Calculated properties

r²SCAN+rVV10 run on Y8Ge3BiTe4 in R-3m finished: atomic volume = 28 Å3/atom
r²SCAN+rVV10 run on CGe₃Te₄Y₈ in No. 166 finished: atomic volume = 26 Å3/atom
r2SCAN meta-GGA run on NbSe₄ in No. 124 finished: atomic volume = 23 Å3/atom
r2SCAN meta-GGA run on Hf₂Mn₃Si in No. 194 finished: atomic volume = 15 Å3/atom
r2SCAN meta-GGA run on CuPd₆Ta in No. 123 finished: atomic volume = 15 Å3/atom
r2SCAN meta-GGA run on hedyphane (As₃Ca₂ClO₁₂Pb₃) finished: atomic volume = 15 Å3/atom [measured: volume 15.23 Å³/atom (diffraction)]
r2SCAN meta-GGA run on Er3Co11B4 in P6/mmm finished: atomic volume = 12 Å3/atom
r2SCAN meta-GGA run on YAu3Si2 in C2/m finished: atomic volume = 19 Å3/atom